DFT results

At the PBEsol+D3(BJ) level, Al2Ga2PAs3 in Pm shows a calculated band gap of 1.2 eV.
At the PET-OMat-S (machine-learned potential) level, HgMg5Se2Te4 in #156 shows a volume of 33 Å³/atom.
At the r2SCAN+rVV10 level, VSi3 in #223 shows a volume of 13 Å³/atom.
According to PET-OMAD-S (machine-learned potential), IrAl3 in R-3m (-2.4% uniaxial strain along [1-100]) has an energy relative to the unstrained cell of 4.429 meV/atom and a uniaxial stress, positive in tension of -3.868 GPa.
At the PBE level, a sheet of MoS2 shows a calculated smallest direct gap of 1.684 eV.
According to PBE, gamma-manganese selenide (remark: not the ground state) has a volume of 26 Å³/atom. Experiment gives it a volume of 24.70 Å³/atom (diffraction).
According to optB86b-vdW, 4H-silicon carbide in #186 (remark: doubtful: it includes the strain energy of another functional's geometry) has a formation energy of -0.3 eV/atom. When it is measured, the formation enthalpy is -66.6 kJ/mol (4H).
According to PBEsol, LiAgF2 in #31 has a formation energy of -1.9 eV/atom.
According to PBE+D3(BJ), TiSn3S7Se in #156 (under uniaxial strain of -0.8% in the [1-100] direction) (remark: doubtful: the gap is so narrow that the bands may be crossed or inverted) has a calculated smallest direct gap of 0.278 eV.
According to PBE, Pb3C2Ge in I-4m2 (remark: doubtful: it includes the strain energy of another functional's geometry) has a formation energy of 0.8 eV/atom.
According to PET-MAD-S 1.6 (machine-learned potential), ZrMoCN in #164 (+3% (0001) biaxial strain) has a volume of 12 Å³/atom.
According to optB86b-vdW, YP (yttrium phosphide) in #225 has a density of states within about 0.2 eV of the Fermi level of 0.108 states/eV per atom, a shear modulus (Hill average) of 62.04 GPa, a Young's modulus (Hill average) of 151.3 GPa, an elastic constant C11 of 217.1 GPa, an elastic constant C12 of 26.39 GPa and an elastic constant C44 of 46.21 GPa.
At the PBE level, tetragonal cesium perrhenate in #141 shows a calculated band gap of 4.4 eV.
At the r2SCAN level, Zn2SSe in P-4m2 shows a calculated band gap of 2.2 eV.
At the BLYP level, RhO2 in P42/mnm shows a formation energy of -0.9 eV/atom. Measurements on it find a formation enthalpy of -244.9 kJ/mol (powder, 298.15 K, solid-state EMF cell).
At the PBEsol level, a sheet of SnPtS3Se (+6% uniaxial strain along a shortest lattice vector, other dimensions held) shows a calculated band gap of 1.1 eV.